compound; symmetry; system; functional; remark; computed minimum direct band gap [eV]; measured
Ca3Mg3N4; P2/m; -; HSE06; -; 1.244; -
Tl₃PBr₆; Fm3̄m, #225; constrained to the Cs₃PBr₆ lattice; B3LYP; -; 2.497; -
Al₅GaAs₆; Pmm2, #25; -; GW (G₀W₀@PBE); -; 1.926; -
ordered Mg₀.₂₅Zn₀.₇₅O; Amm2, #38; +2% uniaxial deformation along [100]; PBE0@PBE; -; 3.814; Mg0.25Zn0.75O (alloy, wurtzite, P63mc): band gap = 3.8 eV (film, 300 K, optical absorption)
Cd2ZnS2Se; P3m1; -; HSE06; -; 1.640; -
MgZnO2; P3m1; +1.5% biaxial strain in the (0001) plane; GW (G₀W₀@PBE); -; 3.680; MgZnO2 (alloy, P63mc): band gap = 4.5 eV (film)
Al₂ScBiO₆; R3, #146; -; HSEsol; -; 4.128; -
NbLi₃S₄; P4̄3m, #215; +2.25% (001) biaxial strain; GW (G₀W₀@PBE); -; 5.399; -
trigonal Te; P3₂21, #154; +1% strain along the [11̄00] axis, no transverse cell relaxation; optB86b-vdW; doubtful: the gap is so narrow that the bands may be crossed or inverted; 0.061; unstrained Te (P3121): band gap = 0.33 eV (0 K)
ordered Ga₀.₅Al₀.₅N; P3m1, #156; -1.6% (0001) biaxial strain; r2SCAN; -; 3.097; -
zinc-blende Si₀.₅Sn₀.₅; -; -; HSE06@PBE; -; 1.321; -
ScAlO₃; P3m1, #156; at p = 4.5 GPa; LDA; -; 3.776; -
MgTe; Fm-3m; +1% biaxial strain in the (001) plane; GW (G₀W₀@PBE); -; 3.042; unstrained MgTe (F-43m): band gap = 3.5 eV (quoted in the Experimental column of Table 1)
Zn₂Na₂SiSe; P4mm, #99; under biaxial strain of +3% in the (001) plane, other dimensions fixed; PBE; -; 0.415; -
ordered Sc₀.₆₂₅Al₀.₃₇₅N; P2/m, #10; Pm chemical order, 46% hetero-pairs; optB88-vdW; -; 0.570; -
BC₂N; P222₁, #17; -0.8% (010) biaxial strain; GW (G₀W₀@PBEsol); -; 3.541; -
AuAgO; Cmme, #67; +0.8% uniaxial deformation along [100]; PBEsol; -; 0.563; -
In2GaAlO6; Cm; +2.4% uniaxial strain along [100]; HSE06@PBE; -; 2.992; -
AlIn₅P₆; Pm, #6; -2% (001) biaxial strain; HSE06@PBE; -; 1.512; -
NbTaK₂O₆; P4/mmm, #123; [001]–[100] shear strain: +1.8%; LDA; -; 1.996; -
HfLi₈O₆; R3̄, #148; at p = 2.5 GPa; r2SCAN; -; 6.421; -
Ga₂InScO₆; P3̄m1, #164; +1% (0001) biaxial strain; PBEsol; -; 2.263; -
ordered Cd₀.₇₅Zn₀.₂₅Te; P4̄3m, #215; -; HSE06@PBE; -; 1.576; -
TaLuO₄; P4̄m2, #115; at p = 10 GPa; r2SCAN; -; 3.068; -
Na₂LiSbI₆; P4/m, #83; -; PBE+D3(BJ); doubtful: the gap is so narrow that the bands may be crossed or inverted; 0.075; -
CaS; Fm3̄m, #225; constrained to the SrS lattice; GW (G₀W₀@PBE); -; 4.683; unstrained CaS (Fm-3m): smallest direct gap = 5.3 eV
α-SnSe; -; -1.6% (100) biaxial strain; PBE; -; 0.542; unstrained SnSe (orthorhombic, Pnma): smallest direct gap = 1.2 eV (300 K)
ScTaO4; I41/a; +2.25% shear strain between [110] and [001]; PBE; -; 4.036; -
Ga₂In₂SSe₃; R3m, #160; -0.8% (0001) biaxial strain; PBE+D3(BJ); -; 0.537; -
Na3As-type Na₃P; -; -; PBE; -; 0.478; -
AlGa₂ScN₄; P3m1, #156; -; HSE06; -; 3.550; -
MgZn7Te8; Pm; -; PBEsol; -; 1.269; -